Compound; Space group; Case; Functional; Volume [Å³ per atom]; lab value
BaH2; Pnma; +1.2% uniaxial strain along [100]; CHGNet 0.3.0+D3(BJ) (machine-learned potential); 17.9; unstrained BaH2 (Pnma): volume 18.54 Å³/atom (diffraction)
FeCoPtNi; Pmmm; +0.8% biaxial strain in the (010) plane; optB88-vdW; 12.5; -